{"compound": "ceria (CeO2)", "space_group": "Fm-3m", "system": "+2% biaxial strain in the (001) plane", "method": "r2SCAN", "remark": "without LO-TO splitting", "ω_max(Γ) [1/cm]": 448, "experimental value": "unstrained CeO2 (cubic fluorite, Fm-3m): highest zone-centre phonon = 462 cm⁻¹ (powder, Raman spectroscopy)"}
{"compound": "HfTiN2", "space_group": "R3m", "method": "PET-MAD-S 1.6 (machine-learned potential)", "remark": "without LO-TO splitting", "ω_max(Γ) [1/cm]": 531}